Computed values

Ca3Ru (space group R-3m) was studied in r2SCAN, where its crystal density equals 2.54 g/cm³, its energy above the lowest-energy combination of other phases equals 64 meV per atom, its energy of cohesion equals 3.07 eV/atom and its D(E_F) equals 0.54 per eV per atom.
Within r²SCAN+U, Li3Mg2Ni2IrO8 (space group Cmm2) is found to have a net magnetization of 0.00 Bohr magnetons per atom.
NdYSc₂O₆ (space group P2₁/m, monoclinic) was studied in r2SCAN (remark: 4f moments left out), where its net magnetization equals 0.00 Bohr magnetons per atom.
HfNbFe₃Al (space group R3m, rhombohedral) (double counting: fixed, bands: r2scan, kelvin: 600) was studied in r²SCAN+DMFT at 600 K with a fixed double counting, paramagnetic, where its paramagnetic DMFT band gap equals 0.0 eV, its largest screened local moment along one axis from paramagnetic DMFT equals 0.86 Bohr magnetons and its largest DMFT instantaneous on-site magnetic moment (z component) equals 1.92 Bohr magnetons.
Within r²SCAN+rVV10, the (102) surface of Cs8VAs14O3F (space group P1) (remark: perhaps lowered by a distortion) is found to have a surface energy per unit area of 0.20 J m-2.
Within r2SCAN, NbO₂F (space group Cc, monoclinic) is found to have a bulk modulus K of 23 GPa. In experiments on NbO2F (alloy, Pm-3m), the bulk modulus is 24.8 GPa (synchrotron X-ray diffraction in a diamond anvil cell).
YbYI₅ (space group P3̄, trigonal) was studied in r²SCAN+rVV10, where its crystal density equals 5.20 g/cm³, its energy above the lowest-energy combination of other phases equals 1 meV per atom and its energy of cohesion equals 3.65 eV/atom.
Within r²SCAN+rVV10, Mg₃NTe₂ (space group P4/nmm, tetragonal) is found to have a cell volume per atom of 21.6 Å³/atom.
ZrTiVO6 (space group Pca21) was studied in r2SCAN (remark: the magnetic order is undecided), where its maximum on-site magnetic moment equals 0.80 Bohr magnetons, its saturation magnetisation μ_0M_s equals 0.13 T and its energy of the lowest non-ferromagnetic order relative to the ferromagnetic state equals 0.0 meV per magnetic atom.
Within r²SCAN+rVV10, NaSr6BiPo6Te2 (space group Fm-3m) is found to have a net magnetization of 0.00 Bohr magnetons per atom.
Within r2SCAN, Mn₃FeTe₆ (space group P3̄1c, trigonal) is found to have a net magnetization of 0.71 Bohr magnetons per atom.
Within r2SCAN, TiRuO₄ (space group P4/mmm, tetragonal) is found to have a net magnetization of 0.00 Bohr magnetons per atom.
Sr4CoFeN4 (space group P21/m) was studied in r2SCAN, where its crystal density equals 4.71 g/cm³, its energy above the lowest-energy combination of other phases equals 39 meV per atom, its energy of cohesion equals 4.28 eV/atom and its D(E_F) equals 0.08 per eV per atom.
Ni₂WO₆ (space group P3, trigonal) was studied in r²SCAN+U, where its E_form equals -1.50 eV/atom.
AlPO₄ (space group Imma, orthorhombic) was studied in a fit to the RPA's screening (on r²SCAN's bands), where its inverse screening length equals 1.54 Å⁻¹.
ZrGe₂N₄ (space group R3̄, rhombohedral) was studied in r2SCAN, where its computed energy gap equals 2.94 eV.
Ca₂TiReO₆ (space group P2₁/c, monoclinic) was studied in r2SCAN, where its maximum on-site magnetic moment equals 1.26 Bohr magnetons, its saturation magnetisation μ_0M_s equals 0.00 T and its energy of the lowest non-ferromagnetic order relative to the ferromagnetic state equals -103 meV per magnetic atom.
SbO₂F (space group P2₁/c, monoclinic) was studied in diffusion Monte Carlo on cohesion (with LDA's fixed nodes, against r²SCAN), where its cohesive energy correction ΔE_coh from diffusion quantum Monte Carlo equals 0.13 eV/atom.
TiInC (space group P4/nmm, tetragonal) was studied in r2SCAN, where its crystal density equals 6.27 g/cm³, its energy of cohesion equals 5.53 eV/atom and its D(E_F) equals 0.24 per eV per atom.
VCo₂Ir (space group P4/mmm, tetragonal) was studied in r2SCAN, where its maximum on-site magnetic moment equals 1.40 Bohr magnetons, its saturation magnetisation μ_0M_s equals 0.42 T and its magnitude of the spin polarization at the Fermi level equals 73 %.
D88 V₅Si₃ (no spin) was studied in r2SCAN, where its E_form equals -0.56 eV/atom. As measured, V5Si3 (tetragonal, I4/mcm) has a formation enthalpy of -115 kcal/mol (298 K).
ScTi₄Co₃Pd₁₂ (space group R3m, rhombohedral) was studied in r2SCAN, where its cell volume per atom equals 14.4 Å³/atom.
Within G₀W₀@HSE06 with spin-orbit coupling, BiSbTe₃ (space group P2₁/m, monoclinic) (start: HSE06) is found to have a G0W0 class margin of 0.03 eV, a signed inversion gap at the G0W0 level (negative when bands are inverted) of -0.03 eV and a lasting inversion energy E_inv at the G_0W_0 level of -0.03 eV.
The (100) facet of NaSrNbVO₆ (space group I4₁22, tetragonal) was studied in r2SCAN, where its surface energy per unit area equals 0.95 J m-2.